First-principles data

compound	symmetry	system	theory	remark	highest zone-center phonon [cm-1]	expt.
In₃As₂Sb	P6₃mc, No. 186	-	DFT-PBEsol	without LO-TO splitting	210	-
AgCo₇	P4/mmm, No. 123	-	EAM (force field)	without LO-TO splitting	307	-
MgCN2	R-3m	+2% biaxial strain in the (0001) plane	DFT-r2SCAN	without LO-TO splitting	2121	-
Sr₂Pd	Fm-3m, No. 225	-	DFT-PBEsol	without LO-TO splitting	130	-
AuBeAs	P6₃mc, No. 186	-	PET-MAD-S 1.6 (machine-learned potential)	without LO-TO splitting	494	-
RbBeP	P6₃/mmc, No. 194	-	DFT-PBEsol	without LO-TO splitting	595	-
chalcostibite CuSbS2	Pnma	+1.5% uniaxial strain along [100]	DFT-r2SCAN	without LO-TO splitting	338	CuSbS2 (orthorhombic chalcostibite, Pnma): highest zone-centre phonon 332 cm⁻¹ (film, Raman spectroscopy)
SrNi2Ga3	P6/mmm	-	PET-OMat-S (machine-learned potential)	without LO-TO splitting	228	-
Pb₂SnSTe₂	P3m1, No. 156	(0001) biaxial strain, ε = +1.6%	DFT-PBEsol	without LO-TO splitting	171	-
Na2CdSiSe4	I-4	-	DFT-r2SCAN	without LO-TO splitting	415	-
Sc₃InN₄	I4/mmm, No. 139	at 1.5 GPa	DFT-PBEsol	without LO-TO splitting	527	-
MgBePb2As4	I-4	-	DFT-r2SCAN	without LO-TO splitting	486	-
K₆O₂S	P-31m, No. 162	-	DFT-HSE06	without LO-TO splitting	298	-
Cu₂ZnZrSe₄	I-42m, No. 121	shear strain of +4.5% between the [001] and [100] directions	DFT-r2SCAN	without LO-TO splitting	262	-
Zr₄Ta₄CuAu₃	I4mm, No. 107	-	EAM (force field)	doubtful: it relaxed to a cell whose proportions differ from the given one's by over 8%; without LO-TO splitting	178	-
TaPt₅	Cmmm, No. 65	-	PET-OMat-S (machine-learned potential)	without LO-TO splitting	171	-
chalcopyrite AgGaS2	I-42d	+0.75% uniaxial strain along [001]	PET-MAD-S 1.6 (machine-learned potential)	without LO-TO splitting	344	unstrained AgGaS2 (I-42d): highest zone-centre phonon 368 cm⁻¹ (a transverse E mode)
La₂Pd₂GeAs	P-6m2, No. 187	at 1 GPa	PET-OMAD-S (machine-learned potential)	without LO-TO splitting	207	-
CdCuOS	P4/nmm, No. 129	(100) biaxial strain, ε = +1.5%	DFT-PBEsol	without LO-TO splitting	587	-
NaCl-type SrO	-	-	DFT-PBEsol	without LO-TO splitting	206	highest zone-centre phonon 227 cm⁻¹ (infrared dielectric response)
Li2MgZnAs2	P-4m2	-	GAM	without LO-TO splitting	357	-
MgBiO₃	R-3, No. 148	-	r²SCAN+D4	without LO-TO splitting	594	-
PbHfO3	R3m	at 15 GPa	DFT-PBEsol	without LO-TO splitting	686	-
Zr2Al	I4/mcm	+1.5% uniaxial strain along [100]	DFT-PBEsol	without LO-TO splitting	391	-
ZnGePAs	R3m, No. 160	-	PET-OMAD-S (machine-learned potential)	without LO-TO splitting	371	-
Na₂PtSe₂	Cmc2₁, No. 36	[010] axis strained uniaxially by +2.4%	DFT-r2SCAN	without LO-TO splitting	229	-
CsRbSn₂O₃	R-3m, No. 166	-	DFT (LDA)	without LO-TO splitting	675	-
CuIn₂PSe₂	I-4m2, No. 119	at 2 GPa	PET-OMAD-S (machine-learned potential)	without LO-TO splitting	321	-
Mg3HgTe4	Pm	-	DFT-r2SCAN	without LO-TO splitting	268	-
CaYPdAg	F-43m	-	DFT-PBEsol	without LO-TO splitting	204	-
Y₂AlInBr₈	P-1, No. 2	-	DFT (LDA)	without LO-TO splitting	221	-
TiTa₂Nb₃	P4/mmm, No. 123	keeping the TiTa₂Mo₃ lattice	PET-OMAD-S (machine-learned potential)	without LO-TO splitting	247	-